DFT results

crystal & symmetry & case & functional & remark & result & observed \\
\hline
Li-Ni compound LiNi₅ & Cmmm & - & r²SCAN & - & magnetic moment per atom 0.50 μ_B/atom & - \\
C₁₈H₁₂N₂O₂ & P1̄ & - & rVV10 & - & conduction-band effective mass 4.04 m₀ & - \\
Cu₂HgAl₂S₅ (copper mercury aluminum sulfide) & Cm & Cm-type order, 53% pairs of dissimilar atoms & GGA-PBEsol & - & average volume per atom 19.5 Å^3/atom & - \\
VNiGe (vanadium nickel germanide) & P6̄m2 & +1.5% shear, axes [0001] and [11̄00] & SCAN & - & average DOS within approximately ±0.2 eV of the Fermi level 1.004 states/eV per atom; average band velocity magnitude at E_F 1.895 10⁵ m/s & - \\
In₃AlAs₂Sb₂ & P4̄m2 & at the lattice parameters of In₃AlP₂Sb₂ & evGW0@r2SCAN & - & computed band-gap energy 0.98 eV & - \\
La2Li3AlSn4 & P-4m2 & - & r²SCAN & - & average DOS within approximately ±0.2 eV of the Fermi level 0.099 states/eV per atom & - \\
Pt₂GaS₃ (platinum gallium sulfide) & Cm & - & r²SCAN & - & average volume per atom 19.3 Å^3/atom & - \\
Pr₂ZrO₂ (praseodymium zirconium oxide) & I4/mmm & - & MACE-MPA-0 (machine-learned potential) & - & average volume per atom 23.1 Å^3/atom & - \\
zirconium(IV) oxide (ZrO₂) & Pca2₁ & - & MS1 & - & computed minimum direct band gap 4.546 eV & ZrO2 (monoclinic, P21/c): smallest direct gap 5.3 eV (electron energy loss spectroscopy) \\
Hg₄Se₂STe & I4̄2m & - & PET-OMat-S (machine-learned potential) & without LO-TO splitting & maximum zone-center phonon frequency (no LO-TO splitting) 213 cm-1 & - \\
Tl4MoS4 & P-43m & - & AM05 & doubtful & highest spin moment of any atom 0.000 μ_B & - \\
Pb₂HfNbO₆ (lead hafnium niobium oxide) & P4/mmm & P4/mmm-type order, 33% pairs of dissimilar atoms & LDA & doubtful: it includes the strain energy of another functional's geometry & total energy with respect to the Fm3̄m-ordered phase -4.797 meV per atom & - \\
inverse Heusler Fe₂CoSi & - & +1% (001) biaxial strain & PET-OMat-S (machine-learned potential) & - & average volume per atom 11.1 Å^3/atom & - \\
C₁₀H₂₂MgN₄O₁₆P₄ & P1̄ & at 8 GPa & rVV10 & doubtful & conduction-band effective mass 6.12 m₀ & - \\
silicon(IV) oxide (SiO₂) & P6₃22 & - & non-SCC DFTB (tight binding) & - & average volume per atom 14.7 Å^3/atom & SiO2 (P3121): volume 12.58 Å³/atom (diffraction) \\
PtCoSi₄ (platinum cobalt silicide) & R3̄m & - & WC & - & average DOS within approximately ±0.4 eV of the Fermi level 0.227 states/eV per atom & - \\
BaCo₂F₆ (barium cobalt fluoride) & P3̄1m & - & HSE12 & - & magnetic moment per atom 0.67 μ_B/atom & - \\
Nb-Pd-Ag compound Nb₂Pd₃Ag & P4mm & - & LAK & - & computed band-gap energy 0.00 eV & - \\
SrBa₃Ti₄O₁₂ (strontium barium titanium oxide) & Amm2 & - & r²SCAN & - & calculated density 5.773 g/cc; average nearest-neighbor distance 2.092 angstrom; unit cell dimension a 7.928 angstrom; unit cell dimension b 7.932 angstrom; unit-cell edge length c 8.078 angstrom; average first-shell bond length around the Ba site 2.795 angstrom & - \\
Ti-Nb-Cu compound Ti₄NbCu₃ & P4/mmm & - & MACE-MPA-0 (machine-learned potential) & doubtful: it relaxed to a cell whose proportions differ from the given one's by over 8% & elastic tensor component C44 55.52 GPa; Poisson's ratio (Hill) 0.401 & - \\
V-Ni-Al compound VNi₂Al & P4/mmm & - & r²SCAN & without LO-TO splitting & maximum zone-center phonon frequency (no LO-TO splitting) 340 cm-1 & - \\
lithium nitrate (LiNO₃) & R3̄c & uniaxial strain ∥ [11̄00]: +0.5% & GGA-PBEsol & - & unit cell dimension a 4.704 angstrom; unit-cell edge length c 14.88 angstrom; calculated density 2.417 g/cc; average nearest-neighbor distance 1.434 angstrom; minimum first-shell distance around N 1.260 angstrom; longest N–X distance (X = first-shell neighbor) 1.260 angstrom & unstrained LiNO3 (R-3c): a = 4.692, c = 15.22 Å, density 2.38 g/cm³ (298 K) \\
W₂CrSe₄Te₂ & P3m1 & +1.5% (0001) biaxial strain & evGW@r2SCAN & - & computed band-gap energy 0.54 eV & - \\
Sc₂CuS (scandium copper sulfide) & Cmcm & - & r²SCAN & - & average DOS within approximately ±0.2 eV of the Fermi level 0.485 states/eV per atom & - \\